First-principles data

We ran DFT-LDA on ordered Cd0.5Zn0.5O [P-4m2] (-2.4% biaxial strain in the (001) plane) (remark: without LO-TO splitting) and found that its highest-frequency Γ mode without LO–TO splitting is 546 cm⁻¹.

We ran PET-MAD-S 1.6 (machine-learned potential) on W3GeSi5 [Cm] and found that its wavenumber of the lowest-lying optical phonon at the Brillouin zone centre (negative if imaginary) is 122.6 cm⁻¹.

In the lab, unstrained NaNO2 (Imm2) shows an optical gap of 3.14 eV (293.15 K, optical absorption edge). When ferroelectric NaNO2 (-2.4% biaxial strain in the (100) plane) is calculated with PBE0@PBE, the computed direct band gap is 5.472 eV.

We ran PBE+D2 on Co2RuSi [Fm-3m] (on the lattice of Co2FeSi) and found that its net magnetization is 0.82 μB per atom.

We ran DFT (PBEsol) on ordered Mg0.5Zn0.5S0.25Te0.75 [Pm] (+1.6% biaxial strain in the (001) plane, other dimensions held) and found that its effective mass of electrons is 0.11 m0.

We ran DFT (PBEsol) on BaZrO2Cl2 [P4mm] (at 8 GPa) and found that its average volume per atom is 16.5 Å^3/atom.

We ran DFT (PBE) on V3Ga2C [P4_132] and found that its computed band gap on the k-point mesh, which may exceed the true gap (0 if below 0.1 eV) is 0.00 eV.

We ran DFT (PBEsol) on AgAlSSe [R3m] (-3% biaxial strain in the (0001) plane) and found that its wavenumber of the lowest-lying optical phonon at the Brillouin zone centre (negative if imaginary) is 33.42 cm⁻¹.